First-principles data

At the DFT-PBE level, monoclinic B11Li6O22Rb5 (C2) shows a ΔH_f of -2.34 eV atom⁻¹.

In experiments on AgCd2GaS4 (Pmn21), the optical gap is 2.15 eV (orthorhombic, 300 K). According to G0W0 from r2SCAN, plus r2SCAN's shift by spin-orbit coupling, AgCd2GaS4 (Pmn21) (on the r2SCAN structure) has a calculated band gap of 2.40 eV.

In experiments on CoSbZr (F-43m), the longitudinal speed of sound is 5.488 km/s (half-Heusler, ceramic), the transverse speed of sound is 3.12 km/s (give or take 0.22, at room temperature, by ultrasonic pulse-echo, on a polycrystal) and the Debye temperature is 376 K (polycrystal, 96% dense, from elastic constants, from pulse-echo sound velocities). At the RPBE level, half-Heusler CoSbZr (F-43m) shows a sound velocity, longitudinal of 5.40 km/s, a shear wave velocity of 3.10 km/s and a Debye temp. of 381 K.

Measurements on AgCl (Fm-3m) find a refractive index of 2. At the r2SCAN+D3 level, B1 silver chloride (remark: of the electrons alone, at long wavelengths) shows a refraction index of 2.14 and a birefringence Δn of 0.000.

According to optB88-vdW, orthorhombic LaGaO3 (Pnma) has an elastic constant C33 of 291 GPa, an elastic constant C44 of 92.1 GPa and an elastic constant C66 of 96.6 GPa.

At the HSE06+D3 level, cobalt chromite spinel (remark: D3 may have made this false) shows an optical dielectric constant of 4.72.

In experiments on TlInSe2 (I4/mcm), the C33 is 83.54 GPa (single crystal, ultrasonic pulse-echo overlap), the C44 is 11.88 GPa (single crystal, ultrasonic pulse-echo overlap) and the C66 is 11.24 GPa (single crystal, ultrasonic pulse-echo overlap). According to revTPSS, TlSe-type thallium indium diselenide has an elastic constant C33 of 77.8 GPa, an elastic constant C44 of 15.2 GPa and an elastic constant C66 of 12.2 GPa.

At the HSEsol level, antiferroelectric orthorhombic lead hafnate shows an elastic constant C33 of 272 GPa, an elastic constant C44 of 79.9 GPa and an elastic constant C66 of 90.7 GPa.

In the lab, PbSe (Fm-3m) shows an electronic permittivity of 22.9. At the RPBE level, B1 lead selenide shows an optical dielectric constant of 18.0.

According to B3LYP, monoclinic europium oxysulfate (C2/c) has a total magnetic moment per atom of 1.33 μB per atom.

At the HSE06+D3 level, tetragonal europium orthovanadate (I4_1/amd) shows a calculated minimum direct energy gap of 3.60 eV.

As measured, SnS (Pnma) has a formation enthalpy of -100 kJ/mol (298 K). At the vdW-DF2 level, α-tin monosulfide (Pnma) shows a ΔH_f of -0.58 eV atom⁻¹.